Formula, Space group, Functional, Volume [Å³/atom], experiment
S-MgCuAl₂, -, PET-MAD-S 1.6 (machine-learned potential), 16.2, volume = 16.55 Å³/atom (diffraction)
Cs₄Hg₂TeS₃, Pm, PET-MAD-S 1.6 (machine-learned potential), 40.2, -